DFT results

The (111) surface of diamond cubic Si (Fd-3m) (9.4 Å film, hydrogen-capped) was studied in GGA-PBEsol, where its electron affinity equals 3.78 eV.

Within GGA-PBEsol, a 2D sheet of W2MoS3Se3 (remark: doubtful) is found to have an ionization energy of 5.36 eV.

Within HSE06@PBE, a 2D sheet of GaAlTe2 (P3m1) (1-layer slab) is found to have a calculated band gap of 2.51 eV.

a (11-20)-oriented Li2AuAlAs2 surface (R3m) (4.3 Å slab) was studied in GGA-PBEsol, where its electron affinity equals 2.85 eV.

E-phase TiNiSi was studied in r²SCAN (remark: doubtful: the average over energy may be far from the value at the Fermi level itself, and can even change the other way), where its density of states within about 0.4 eV of the Fermi level equals 0.480 states/eV per atom.

Measurements on SiC (phase not stated) find a mean surface energy of 2.8 J/m² (ceramic). Within PET-OMat-S (machine-learned potential), a (11-20)-oriented SiC surface (P3m1) (9.3 Å slab) is found to have a surface energy of 2.67 J/m².

The (010) surface of GaAl2P2As (Imm2) (11.8 Å film) was studied in PBE+D3(BJ), where its ionization energy equals 5.20 eV.

Within GFN1-xTB (tight binding), AlGaAs2 (P4/mmm) is found to have a shear modulus (Hill average) of 28.63 GPa, a Young's modulus (Hill average) of 76.55 GPa and an energy of mixing from AlAs and GaAs in the Fm-3m structure of -15.82 meV/atom.

Within GGA-PBEsol, a substitutional Al impurity at the Cu site (Al_Cu) in CuS (P42/mmc) (1 in every 16 substituted) is found to have a lattice constant a of 3.429 Å, a lattice constant c of 5.993 Å, a mean distance from the doped site to its 4 nearest neighbours of 2.318 Å and a change in volume per atom of 0.857 %.

Within DFT-LDA, a neutral Ga antisite on the Al site (Ga_Al) (next to 1 As and 3 P) in Al2Ga4P3As3 (P1) (36-atom host supercell, chemical potentials taken from the elemental phases) (remark: doubtful: it includes the strain energy of another functional's geometry) is found to have a formation energy of 0.40 eV.

As measured, WSSe (P3m1) has an optical gap of 1.9 eV (film, 1 layer, 0 K, photoluminescence). A sheet of WSSe (P-3m1) (4 layers) was studied in HSE06@PBE, where its calculated band gap equals 1.31 eV.

Within r²SCAN, MgMn6Sn3Ge3 (P-6m2) is found to have a volume of 16.5 Å³ per atom.

a (010)-oriented MoGeSi surface (Fdd2) (8.8 Å slab) was studied in DFT-LDA, where its work function equals 4.61 eV.

Within GGA-PBEsol, a (010)-oriented GaAlSe3 surface (Cc) (6.8 Å slab) is found to have a calculated band gap of 1.46 eV.

Within DFT-LDA, pseudobrookite-type Al2TiO5 is found to have a volume of 9.9 Å³ per atom.

Within GGA-PBEsol, a (100)-oriented RhTe2 surface (Pnnm) (8.1 Å slab) is found to have a density of states within about 0.2 eV of the Fermi level of 0.638 states/eV per atom.